Compound  Symmetry  Case  observed  Theory  Volume [Å^3/atom]
GeSi2  No. 12  uniaxial [100] strain of +1.5%  -  GGA-PBE  22
Li8HfO6 (lithium hafnium oxide)  No. 148  -  -  MACE-MPA-0 (machine-learned potential)  9
IrWO5 (iridium tungsten oxide)  No. 38  -  -  rSCAN  13
Sc2InGaO6  R-3  R-3 order with 100% unlike pairs  -  MACE-MPA-0 (machine-learned potential)  12
As4Eu2Ni12P3  No. 174  -  -  PBE+U  14
silicon carbide  No. 187  -  SiC (R3m): volume 10.34 Å³/atom (diffraction)  LDA  11
CoAg intermetallic  No. 65  -  -  PET-OMat-S (machine-learned potential)  15
wurtzite GaSb  P63mc  -  -  r²SCAN  29